First-principles data

| formula | space group | system | method | remark | volume [Å³/atom] | lab value |
|---|---|---|---|---|---|---|
| C4H5N3O2 | P1, no. 1 | under an applied pressure of 6 GPa | PET-OMat-S+D3(BJ) (machine-learned potential) | doubtful: it relaxed to a cell whose proportions differ from the given one's by over 8% | 7.6 | C4H5N3O2 (P1) at ambient pressure: volume 9.69 Å³/atom (105 K, diffraction) |
| ZrZnInAl | Pmmm, no. 47 | - | PET-OMat-S (machine-learned potential) | - | 18.8 | - |
| CsUZrTe5 | Pmma, no. 51 | - | r2SCAN | - | 36.5 | volume 34.21 Å³/atom (153 K, diffraction) |
| tungsten digermanide | I4/mmm, no. 139 | -2.4% (110) biaxial strain | PBEsol | - | 14.3 | - |
| Rb2BaZn2S4 | P-1 | - | PET-MAD-S 1.6 (machine-learned potential) | - | 29.4 | - |
| Pt2CuZn | I4/mmm, no. 139 | - | r2SCAN | - | 13.9 | - |
| Pt4NiCuGa2 | P4/mmm, no. 123 | - | PBEsol | - | 13.7 | - |
| Hg2ZnSb2 | P3m1, no. 156 | -0.5% (0001) biaxial strain | r2SCAN | - | 26.0 | - |